NaCl-type lanthanum mononitride by DFT-r2SCAN -> atomic volume 19 Å³/atom; vs expt.: volume 18.50 Å³/atom (diffraction)
LuSiO (R-3m) by DFT-r2SCAN -> atomic volume 16 Å³/atom